Computed values

- CdHfSiO₅ (space group C2/c): hybrid DFT (HSE06) computed smallest direct gap 4.691 eV, orientationally averaged effective hole mass (harmonic average) 2.177 m_0
- Ag₂CaCl₄ (space group C2/m): DD-r2SCANH computed smallest direct gap 5.159 eV
- LaSH (space group P-6m2), under 3 GPa pressure: evGW0@r2SCAN computed smallest direct gap 4.299 eV
- Ag₂BaNb₂O₇ (space group I4/mmm): GW (G0W0@HSE06) computed smallest direct gap 2.996 eV
- rock-salt SrO, (110) plane strained biaxially by +3%, remaining dimensions unchanged: DD-r2SCANH computed smallest direct gap 6.011 eV [observed: unstrained SrO (NaCl structure, Fm-3m): smallest direct gap = 5.79 eV (2 K, at X)]
- In₃Al₂Sb₃As₂ (space group Cm), +2% (001) biaxial strain: revPBE0 computed smallest direct gap 1.319 eV
- Pb₃CdS₂Se₂ (space group R3m), -0.75% (11-20) biaxial strain: GW (G0W0@r2SCAN) computed smallest direct gap 1.005 eV
- Sn₄Hg₂S₃Te₃ (space group Pm), under 4 GPa pressure: hybrid DFT (HSE06) computed smallest direct gap 0.904 eV
- NaCaSbCl₆ (space group P312): HLE17 computed smallest direct gap 3.973 eV
- SrH2S2 (space group P-3m1): DFT (LDA) computed smallest direct gap 3.493 eV
- ordered ZnS₀.₆Se₀.₄ (space group R3m), -2.25% [0001] uniaxial strain: DFT-PBEsol computed smallest direct gap 1.518 eV
- C₄H₇BrINTe₂ (space group Cc), +1% [001] uniaxial strain: DFT (LDA) computed smallest direct gap 1.752 eV
- 36H-SiC (space group P3m1), +4.5% shear strain between [0001] and [11-20]: DD-RSH-CAM computed smallest direct gap 3.977 eV [observed: unstrained SiC (cubic, F-43m): smallest direct gap = 6.0 eV (300 K)]
- rock-salt InN (space group Fm-3m): hybrid DFT (HSE06) computed smallest direct gap 1.940 eV [observed: InN (wurtzite, P63mc): band gap = 0.7 eV (298 K, approximate)]
- Na₂LaSbSe₄ (space group P2/m): r2SCAN0 computed smallest direct gap 2.778 eV
- CuBiO₂ (space group Immm): PBE0 computed smallest direct gap 2.368 eV
- Sb₂TeO₆ (space group Cmce): hybrid DFT (HSE06) computed smallest direct gap 2.133 eV, median ħω of optical transitions 7.419 eV
- La₂Zr₂O₇ (space group C2/m): DFT-PBEsol computed smallest direct gap 4.208 eV
- SnSeTe, 2D sheet, under an in-plane biaxial strain of +2%: hybrid DFT (HSE06) computed smallest direct gap 0.960 eV
- PbZnTe₂ (space group R3m): r2SCAN+D3(BJ) computed smallest direct gap 1.085 eV
- LiSr₂AuO₄ (space group P4/mmm), +1% (001) biaxial strain: mBJ computed smallest direct gap 2.673 eV
- C₁₀H₁₀Br₆IN₂P (space group C2/m): RS-DDH computed smallest direct gap 2.552 eV
- Na₂MnSiSe₄ (space group P-4), -0.5% (100) biaxial strain: DFT-PBEsol computed smallest direct gap 1.099 eV
- GeH₃Cl (space group Cmc2₁): HSE06+D3 computed smallest direct gap 6.278 eV
- Mg2SbP3 (space group Cmc21): PBEsol+D3(BJ) computed smallest direct gap 1.155 eV
- cinnabar-type HgSe (space group P3₂21), under 0.5 GPa pressure: GW (G0W0@PBE) computed smallest direct gap 1.349 eV [observed: HgSe (F-43m) at ambient pressure: band gap = 0.0 eV (zero-gap material)]
- NaAuTeSe₂ (space group C2/c): hybrid DFT (HSE06) computed smallest direct gap 1.506 eV, orientationally averaged effective hole mass (harmonic average) 0.461 m_0
- enargite-type Cu₃PSe₄: evGW0@r2SCAN (remark: doubtful: the result may owe much to the strain of another method's geometry) computed smallest direct gap 0.711 eV [observed: band gap = 1.35 eV (optical band gap)]
- PbGeSeO₆ (space group P312), +1.5% [0001] uniaxial strain: hybrid DFT (HSE06) computed smallest direct gap 3.897 eV, strain energy 1.017 meV per atom, stress along the uniaxial loading direction (positive for tension) 2.006 GPa
- Ge2Sb2Se5 (space group Cm), +1% uniaxial strain along [100]: DFT (r2SCAN) (remark: doubtful: the cells may differ in a second way, such as a distortion that only some of them made, so their differences needn't come from the stated change) computed smallest direct gap 0.172 eV
- YIn₃Ge₄O₁₄ (space group R-3m): DFT (r2SCAN) computed smallest direct gap 2.465 eV
- ordered Cs₀.₇₅Rb₀.₂₅Cl (space group Im-3m): rev-vdW-DF2 computed smallest direct gap 4.875 eV